Computed values

r2SCAN+rVV10 predicts that CdAlSbTe (space group R3m) has a density of 5.11 g/cc, a decomposition energy ΔEd (compound minus competing phases) of 15 meV per atom and a cohesive energy (E_coh) of 2.96 eV per atom.
r2SCAN+rVV10, against HSE06's band edges gives the Co interstitial in Ag2CdSiTeSe3 (space group Cm) a donor ionization energy of 0.23 eV and a depth ΔE of the deepest defect level from the closer of Ec and Ev of 0.23 eV.
r2SCAN+rVV10 gives Ag3Ge5P6 (space group I-43m) a volume per atom of 19.6 Å3/atom. Experimentally, Ag3Ge5P6 (I-43m) has a volume of 19.64 Å³/atom (diffraction).
DFT-r2SCAN gives CsCd4As3 (space group P4/mmm) an enthalpy of formation of -0.37 eV per atom.
BEEF-vdW, on RPBE's structures gives the (10-1) facet of erbium molybdenum boride ErMoB3 (space group P2_1/m) a ΔE_ads of H* (DFT, BEEF-vdW) of -1.10 eV, an E_ads of CO (BEEF-vdW) of -2.07 eV and a ΔE_H* − ΔE_CO* (BEEF-vdW) of 0.97 eV.
DFT-r2SCAN predicts that the (02-21) surface of MgNiSb2 (space group P-3m1) (no spin) has a work function Φ of 4.27 eV.
DFT-r2SCAN predicts that the (11-1) facet of mercury cadmium gold oxide Hg12Cd11AuO24 (space group C2/m) has an E_surf of 0.58 J/m².
r2SCAN+U, scaled to measurement predicts that CdCl2 (cadmium dichloride) (space group R-3m) has a Mn²⁺ luminescence energy from r2SCAN+U of 1.88 eV.